When BaBiO2Cl in Cmcm is calculated with LDA, the shear modulus (Hill average) is 22.73 GPa and the Young's modulus (Hill average) is 59.24 GPa. We ran SevenNet-l3i5+D3(BJ) (machine-learned potential) on Li3AgF4 in R-3m and found that its shear modulus (Hill average) is 21.30 GPa, its Young's modulus (Hill average) is 58.34 GPa, its elastic constant C11 is 122.8 GPa, its elastic constant C12 is 49.39 GPa, its elastic constant C13 is 43.95 GPa and its elastic constant C33 is 154.0 GPa. When PtRu6CuAl8 in Pmmm is calculated with SevenNet-l3i5 (machine-learned potential), the shear modulus (Hill average) is 55.14 GPa and the Young's modulus (Hill average) is 149.8 GPa. When MgZnO2 in P3m1 is calculated with PBE, the shear modulus (Hill average) is 44.48 GPa, the Young's modulus (Hill average) is 118.9 GPa and the energy relative to the Pmn21 structure is -2.49 meV/atom. When ZnSc2TiO6 in R3 is calculated with MACE-MPA-0 (machine-learned potential), the shear modulus (Hill average) is 57.92 GPa, the Young's modulus (Hill average) is 147.9 GPa, the elastic constant C11 is 235.4 GPa, the elastic constant C12 is 102.2 GPa, the elastic constant C13 is 45.19 GPa and the elastic constant C33 is 169.3 GPa. When HfZrNi2Si4 in Pm is calculated with PET-OMat-S (machine-learned potential), the shear modulus (Hill average) is 59.78 GPa and the Young's modulus (Hill average) is 157.2 GPa. We ran EAM (force field) on CoNiCu2 in Pmm2 and found that its shear modulus (Hill average) is 65.02 GPa, its Young's modulus (Hill average) is 169.1 GPa, its Poisson's ratio (Hill average) is 0.300, its longitudinal speed of sound in a polycrystal is 5.060 km/s, its transverse speed of sound in a polycrystal is 2.704 km/s and its elastic Debye temperature is 399.2 K. We ran PBE on rocksalt lead monoselenide and found that its shear modulus (Hill average) is 27.47 GPa, its Young's modulus (Hill average) is 68.98 GPa, its elastic constant C11 is 116.6 GPa, its elastic constant C12 is 12.26 GPa, its elastic constant C44 is 17.34 GPa and its Poisson's ratio (Hill average) is 0.256. Experimentally, it has a shear modulus of 25.9 GPa (clausthalite), a Young's modulus of 65.2 GPa (rock salt, ultrasonic sound velocity), a C11 of 124 GPa (300 K), a C12 of 19.3 GPa (300 K), a C44 of 16.42 GPa (rock salt, 195.8 K) and a Poisson's ratio of 0.27 (polycrystal, PECS sintered). We ran PBE on caesium hafnium chloride in Fm-3m and found that its shear modulus (Hill average) is 4.14 GPa, its Young's modulus (Hill average) is 10.63 GPa, its elastic constant C11 is 12.85 GPa, its elastic constant C12 is 5.83 GPa and its elastic constant C44 is 4.63 GPa. We ran LDA on B1 indium mononitride and found that its shear modulus (Hill average) is 109.8 GPa, its Young's modulus (Hill average) is 276.1 GPa, its elastic constant C11 is 306.6 GPa, its elastic constant C12 is 130.9 GPa and its elastic constant C44 is 127.5 GPa. When LaGdO2Se in P3m1 is calculated with MACE-MPA-0 (machine-learned potential), the shear modulus (Hill average) is 49.72 GPa, the Young's modulus (Hill average) is 128.0 GPa, the elastic constant C11 is 152.1 GPa, the elastic constant C12 is 69.27 GPa, the elastic constant C13 is 69.40 GPa and the elastic constant C33 is 183.2 GPa. When BST 50/50 in P4/mmm is calculated with PBEsol, the shear modulus (Hill average) is 115.2 GPa, the Young's modulus (Hill average) is 285.5 GPa, the elastic constant C11 is 340.2 GPa, the elastic constant C12 is 99.76 GPa and the elastic constant C13 is 106.8 GPa. When ZrSiC2 in P3m1 is calculated with MACE-MPA-0 (machine-learned potential), the shear modulus (Hill average) is 28.34 GPa, the Young's modulus (Hill average) is 79.84 GPa, the elastic constant C11 is 205.1 GPa, the elastic constant C12 is 112.5 GPa, the elastic constant C13 is 109.0 GPa and the elastic constant C33 is 240.8 GPa. We ran PBE on Ga4SbAs3 in P-43m (remark: doubtful) and found that its shear modulus (Hill average) is 33.20 GPa, its Young's modulus (Hill average) is 83.43 GPa, its elastic constant C11 is 89.32 GPa, its elastic constant C12 is 40.96 GPa, its elastic constant C44 is 41.06 GPa and its Poisson's ratio (Hill average) is 0.256. We ran SevenNet-0 (machine-learned potential) on Ba2Ag2PAs in P-6m2 and found that its shear modulus (Hill average) is 20.80 GPa, its Young's modulus (Hill average) is 54.25 GPa, its elastic constant C11 is 90.29 GPa, its elastic constant C12 is 42.23 GPa, its elastic constant C13 is 27.82 GPa and its elastic constant C33 is 56.14 GPa. We ran rigid-ion Morse (force field) on Mg2Zn3O5 in R3m and found that its shear modulus (Hill average) is 34.54 GPa, its Young's modulus (Hill average) is 95.66 GPa, its elastic constant C11 is 207.4 GPa, its elastic constant C12 is 112.8 GPa, its elastic constant C13 is 95.46 GPa and its elastic constant C33 is 224.3 GPa.